Calculations on FeB2 (space group Pnma) (share: 5) with HSE06 with 5% exact exchange yield a HSE06 bandgap (5% HF exchange) of 0.57 eV. In experiments on FeSi2 (Cmce), the band gap is 0.81 eV (beta (orthorhombic), single crystal, 4 K, optical transmission). Calculations on iron disilicide (FeSi₂) (space group Cmce, orthorhombic) (share: 5) with HSE06 with 5% exact exchange yield a HSE06 bandgap (5% HF exchange) of 0.86 eV.